At the MACE-MPA-0 (machine-learned potential) level, potarite (PdHg) (#123) shows a mean atomic volume of 18.0 Å3/atom. As measured, PdHg (P4/mmm) has a volume of 16.95 Å³/atom (diffraction).
At the r2SCAN level, a (10-10) film of Pt3 Sr2 Zn6 (thickness: approx. 13 Å, indexing: ordered cell, substitution: Ag for outermost Pt) shows a DOS within ~0.2 eV of EF of 0.394 states/eV per atom.
According to optB88-vdW, a neutral S vacancy (site 2 of 9) in a sheet of HfSn4S9Se (30-atom cell) (remark: doubtful) has an EA of 5.37 eV.
According to r2SCAN, F2 H1 Na3 (#164) has a mean atomic volume of 12.6 Å3/atom.
At the evGW@r2SCAN level, S substituting for O (5-fold site) in RbLiCrO4 (P63) (1 in 24) shows a computed widest DOS gap near the Fermi level EF of 6.533 eV and a computed HOMO-LUMO energy gap ΔEHL of 6.533 eV.
According to r2SCAN, the (110) surface of CdSiN2 (I-42d) (13.5 Å film) has a computed lowest direct band-gap energy E_dir of 1.958 eV.
According to PBEsol, lutetium replacing barium in rhombohedral barium bismuthate (1 of 6 replaced) has a unit-cell parameter a of 6.103 Å, a lattice parameter c of 15.18 Å, a mean dopant–neighbour distance over the 3 closest atoms of 2.188 Å and a change in average atomic volume of -0.303 %.
At the PBEsol level, Al5 Ni1 Pd1 Sr1(100) surface (#44) (10.1 Å thick film) shows an E_vac − EF of 4.01 eV.
According to r2SCAN, Ag1 Ba1(010) surface (#62) (7.3 Å thick film) has a specific surface energy of 0.49 J/m^2.
At the r2SCAN level, the (10-10) surface of Fe2Ge (P-62m) (17.1 Å film) shows a net spin moment of 1.62 μB/atom.
At the LDA level, Co5 Ti1(100) surface (#65) (7.0 Å thick film) (remark: doubtful) shows a DOS within ~0.2 eV of EF of 1.465 states/eV per atom, a spin polarisation in the vicinity of the Fermi level of -62.21 % and a highest spin moment of any atom of 1.627 Bohr magnetons.
At the HSE06 level, Ga2 Ir1 Ru1 Sr1(100) surface (#119) (8.5 Å thick film) shows a DOS within ~0.2 eV of EF of 0.377 states/eV per atom.